When InNi<sub>2</sub>Sb in Fm-3m is calculated with MACE-MPA-0 (machine-learned potential) (remark: without LO-TO splitting), the highest optical phonon frequency at Γ is 141 1/cm.

We ran SevenNet-0 (machine-learned potential) on ordered Zr<sub>0.75</sub>Ti<sub>0.25</sub>Si in Pm and found that its ΔE<sub>f</sub> is -0.89 eV per atom.

When AlN (aluminum nitride) in F-43m is calculated with LDA, the VRH Poisson's ratio is 0.255, the Vickers hardness (empirical model) is 18.69 GPa, the polycrystalline longitudinal elastic wave velocity v<sub>l</sub> is 10.66 km s⁻¹, the v<sub>t</sub> (polycrystal) is 6.113 km s⁻¹ and the elastic Debye temperature θ<sub>D</sub> is 929.9 K. When AlN (P63mc) is measured, the Poisson's ratio is 0.24 (ceramic, 298 K, hot-pressed), the longitudinal speed of sound is 10.4 km/s and the Debye temperature is 1150 K (298 K). When AlN (wurtzite, P63mc) is measured, the Knoop hardness is 11.77 GPa (300 K) and the transverse speed of sound is 6333 m/s, or 6.333 km/s.

When zincblende zinc sulphide (+1% uniaxial strain along [110]) is calculated with PBE, the lowest q = 0 optical phonon frequency ν<sub>opt</sub> (minus sign if imaginary) is 256.9 1/cm, the average high-frequency dielectric constant is 5.929 and the orientationally averaged refractive index in the long-wavelength limit is 2.435. Experimentally, unstrained ZnS (cubic, F-43m) has a refractive index of 2.36 (polycrystal, at 600 nm, CVD, hot isostatically pressed, multispectral grade). Experimentally, unstrained ZnS (zincblende, F-43m) has an electronic permittivity of 5.35.

When ScCsRb<sub>2</sub>F<sub>6</sub> in I4/m (-1.2% biaxial strain in the (110) plane) is calculated with r2SCAN, the effective mass of electrons is 0.52 m_e.

We ran PBE on antiperovskite SnCa<sub>3</sub>O in Pm-3m and found that its volume per atom is 22.8 Å3/atom. As measured, it has a volume of 22.59 Å³/atom (diffraction).

We ran LAK on AlGaAsSb in Pm and found that its calculated VBM–CBM gap is 0.42 eV.

We ran PET-OMat-S (machine-learned potential) on InBSb<sub>2</sub> in P3m1 and found that its volume per atom is 25.8 Å3/atom.